crystal, symmetry, system, functional, result, measured
SeS2, C2, +2% biaxial (010) strain at constant perpendicular cell length, PBE+D3(BJ), lowest ω_opt(Γ) (< 0 if imaginary) 80.22 cm^-1; mean high-frequency relative permittivity 8.678, -
anatase TiO2, I41/amd, -, DFT-HSE06, calculated Eg (direct) 3.995 eV, "smallest direct gap 3.98 eV (anatase, experiment quoted from earlier work)"
SnZr2SiO8, Pmmm, -, SevenNet-0 (machine-learned potential), isotropic shear modulus μ (Hill approximation) 86.40 GPa; Young's modulus E in the Hill approximation 227.9 GPa; Poisson's ratio (Hill) 0.319; longitudinal sound velocity vl (polycrystalline) 7.792 km s⁻¹; isotropic aggregate VS 4.019 km s⁻¹; elastic-constant Debye temperature TD 588.0 K, -
galena (PbS), -, -, GW (G0W0@PBE), calculated Eg (direct) 0.766 eV, "smallest direct gap 0.41 eV (rocksalt, 300 K, direct)"
Zn7Au4Gd3, Immm, -, PBE+U, cell parameter a 4.394 Å; b 9.491 Å; unit-cell parameter c 12.96 Å, -
TaNb2Sb3, Cm, -, DFT-PBE, mean distance between the antimony site and the 6 closest atoms 2.814 Å, -
ilmenite-type MgGeO3, -, at 2.5 GPa, GLLB-SC, calculated Eg (direct) 7.062 eV, "MgGeO3 (Pbca) at ambient pressure: optical gap 5.68 eV (polycrystal, 295 K, diffuse reflectance)"
In6ZnSiN8, P3m1, -, GFN1-xTB (tight binding), atomic volume 16.3 Å3/atom, -